Simulation summary

Q: What does GGA-PBE give for TaWCN [Cm, #8] (constrained to the TaNbCN lattice)?
A: The N(E) within ~0.2 eV of EF is 0.103 states/eV per atom.

Task: estimate the GGA-PBE result for magnesiocoulsonite (MgV2O4) (remark: not the ground state).
Answer: volume 11 Å³/atom
In the lab, it shows a volume of 10.66 Å³/atom (diffraction).

Q: What does DFT-LDA give for Sc3LaB [Pm-3m, #221]?
A: The ΔEf is 0.0 eV atom⁻¹.

Task: estimate the HSE06@PBE result for SnSrHf2O6 [Amm2].
Answer: theoretical energy gap 4.5 eV

Task: estimate the PW91 result for InGaP2 [P3m1, #156] (under biaxial strain of +0.8% in the (0001) plane).
Answer: theoretical direct band gap 0.343 eV
In experiments on unstrained InGaP2 (alloy, F-43m), the band gap is 1.9 eV (295 K).

Q: What does HSE06@PBE give for AgTlI2 [P4/mmm]?
A: The theoretical direct band gap is 2.196 eV.

Task: estimate the GGA-PBE result for CdZn4Se5 [I-4m2, #119] (+1.6% axial strain along [110] at fixed cross-section).
Answer: theoretical energy gap 0.9 eV
As measured, Cd0.2Zn0.8Se (alloy, zincblende, F-43m) has a band gap of 2.37 eV (film, 300 K, spectroscopic ellipsometry).

Task: estimate the GGA-PBEsol result for HfVO4 [Pc, #7] (under biaxial strain of +1% in the (001) plane).
Answer: theoretical energy gap 0.0 eV